compound, space group, case, functional, remark, result, measured
WP2, Immm, on the lattice of TaP2, HSEsol, -, calculated energy gap 0.0 eV, "unstrained WP2 (Cmc21): band gap 0 eV (a metal, no gap)"
RhLaGe, P4/nmm, -, r2SCAN+rVV10, -, formation enthalpy -0.9 eV per atom, -
AlZn3, C2/m, -, r2SCAN-L, -, calculated energy gap 0.0 eV, -
YIn3, P63/mmc, -, r2SCAN, -, intrinsic resistivity at 300 K 38 micro-ohm cm, "YIn3 (Pm-3m): resistivity 8 μΩ cm (single crystal, 295 K, four-wire resistance)"
LaPdSn2Si, I4mm, -, r2SCAN+rVV10+SOC, -, DOS within ~0.2 eV of E_F 0.246 states/eV per atom, -
ilmenite-type ZnSnO3, R-3, +3% biaxial strain in the (0001) plane, r2SCAN, -, calculated smallest valence-to-conduction band gap at the same k-point 1.980 eV, "unstrained ZnSnO3 (R-3): band gap 3.7 eV (powder, optical absorption)"
Li2RbF3, I4/mmm, -, r2SCAN+D3(BJ), -, formation enthalpy -3.1 eV per atom, -
IrCoRu2Mo2Si6, Fmm2, -, BEEF-vdW, -, average volume per atom 15 Å3/atom, -
HgZn4Se4Te, Imm2, -, r2SCAN, -, average volume per atom 25 Å3/atom, -
AlW6Ge, Pm-3, -, PBEsol, -, wavenumber of the lowest-lying optical phonon at the Brillouin zone centre (negative if imaginary) 111.2 cm⁻¹, -
PtFe2Mn, I4/mmm, -, PBEsol, not the ground state, average volume per atom 13 Å3/atom, -
VZr3C4, Cmmm, -, PBEsol, -, wavenumber of the lowest-lying optical phonon at the Brillouin zone centre (negative if imaginary) 120.3 cm⁻¹, -
Cd4SnTe5, I4/mmm, -, MACE-MPA-0 (machine-learned potential), -, average volume per atom 30 Å3/atom, -
GaB2P3, P3m1, -, r2SCANh, -, calculated energy gap 0.8 eV, -
SiHF3, Cmc21, at 3 GPa, DD-r2SCANH, -, calculated smallest valence-to-conduction band gap at the same k-point 13.78 eV, -
W2N, P63/mmc, -, r2SCAN, -, wavenumber of the lowest-lying optical phonon at the Brillouin zone centre (negative if imaginary) 37.78 cm⁻¹, -